Simulation summary

Q: What does PBEsol give for a (010)-oriented Ca$_3$Mg$_2$Ga$_4$ surface (space group C2/m, No. 12) (9.0 Å thick film)?
A: The workfunction is 3.52 eV.

Task: estimate the r2SCAN result for Mn2Co3Si (space group Cmmm).
Answer: cell parameter a 3.971 Å, lattice constant b 11.97 Å and unit cell dimension c 5.630 Å

Q: What does LDA give for a (10$\bar{1}$0)-oriented Ti$_2$CoGa$_3$ surface (space group P6$_3$/mmc, No. 194) (4.3 Å thick film) (remark: doubtful: it includes the strain energy of another functional's geometry)?
A: The surface energy γ is 1.90 J m⁻².

Q: What does PBEsol give for a neutral missing iridium atom (site 2 of 3) in Ta$_3$Ir$_5$ (space group Cmmm, No. 65) (supercell size: 32 atoms)?
A: The D(E) averaged from about 0.4 eV below to about 0.4 eV above E$_F$ is 0.677 states/eV per atom.

Q: What does MACE-MPA-0 (machine-learned potential) give for Ir substituting for Sn in Ca2SnO4 (space group Pbam) (1 in 4)?
A: The ΔE$_{sub}$ is 3.29 eV.

Q: What does HSE06 give for the (001) surface of TiIn (space group Pmma) (10.2 Å film)?
A: The workfunction is 4.75 eV.

Task: estimate the HSE06 result for Ti$_2$Co$_2$Cu (space group P4/mbm, No. 127).
Answer: computed E$_g$ 0.00 eV

Q: What does PBEsol give for In$_2$Al$_3$P$_2$As$_3$ (space group Imm2, No. 44)?
A: The mean atomic volume is 23.8 Å^3/atom.

Q: What does LDA give for Ti$_4$Ag$_4$Cu$_4$Al$_3$Ga (space group P$\bar{4}$3m, No. 215)?
A: The D(E) averaged from about 0.4 eV below to about 0.4 eV above E$_F$ is 0.610 states/eV per atom.

Task: estimate the BEEF-vdW result for Pt$_9$Ge$_5$As (space group Cmcm, No. 63) (far configuration).
Answer: D(E) averaged from about 0.4 eV below to about 0.4 eV above E$_F$ 0.386 states/eV per atom

Q: What does DD-RSH-CAM give for Sr$_2$CuF$_6$ (space group Cmce, No. 64)?
A: The computed occupied-unoccupied gap is 11.54 eV and the largest atomic spin magnetic moment is 0.919 μB.

Task: estimate the DD-r2SCANH result for BaVAsO6 (space group P312).
Answer: computed largest energy gap near the Fermi level 3.726 eV and computed occupied-unoccupied gap 3.726 eV

Q: What does PBEsol give for NpBr$_3$ (space group P6$_3$/m, No. 176)?
A: The net magnetic moment μ is 1.00 μB/atom.

Q: What does r2SCAN give for V$_3$Rh$_2$Pt$_3$ (space group Pm, No. 6)?
A: The mean separation ⟨d⟩ between rhodium and its 12 closest neighbors is 2.698 Å and the mean separation ⟨d⟩ between platinum and its 12 closest neighbors is 2.712 Å.

Task: estimate the MVS result for a (110)-oriented Sc$_2$TiAs$_3$ surface (space group I4/mmm, No. 139) (8.0 Å thick film).
Answer: D(E) averaged from about 0.2 eV below to about 0.2 eV above E$_F$ 0.341 states/eV per atom

Q: What does LDA give for Sb$_2$Te$_3$ (space group Fdd2, No. 43)?
A: The mean atomic volume is 31.0 Å^3/atom.
As measured, Sb2Te3 (R-3m) has a volume of 31.97 Å³/atom (302 K, diffraction).

Task: estimate the HSE06 result for the (11-20) surface of MgHg3ZnTe5 (space group R3m) (6.8 Å film).
Answer: surface energy γ 0.20 J m⁻²

Task: estimate the LDA result for a platinum-on-nickel substitution in NiSe$_2$ (space group I4$_1$/amd, No. 141) (substituted fraction x = 1/8).
Answer: D(E) averaged from about 0.4 eV below to about 0.4 eV above E$_F$ 0.482 states/eV per atom

Q: What does PET-OMAD-S (machine-learned potential) give for Ba2SrIn3Sn3H3 (space group R3)?
A: The E$_f$ is -0.47 eV/atom.

Task: estimate the HSE06 result for CdHgZn$_2$Te$_2$Se$_2$ (space group Pm, No. 6).
Answer: computed E$_g$ 1.20 eV

Task: estimate the r2SCAN result for MgZn2-type BaMg$_2$.
Answer: cell parameter a 6.658 Å and unit cell dimension c 10.56 Å
Measurements on it find a = 6.67, c = 10.602 Å (293 K, diffraction).

Q: What does PBEsol give for a (100)-oriented La$_3$Ni$_2$Ge$_2$ surface (space group Immm, No. 71) (6.4 Å thick film)?
A: The workfunction is 3.07 eV.

Q: What does r2SCAN+SOC give for a (110)-oriented YAlC surface (space group Cmcm, No. 63) (6.5 Å thick film)?
A: The D(E) averaged from about 0.2 eV below to about 0.2 eV above E$_F$ is 0.293 states/eV per atom.

Q: What does r2SCAN give for Pt$_4$Cu$_3$Al$_3$ (space group P3m1, No. 156)?
A: The mean atomic volume is 15.4 Å^3/atom.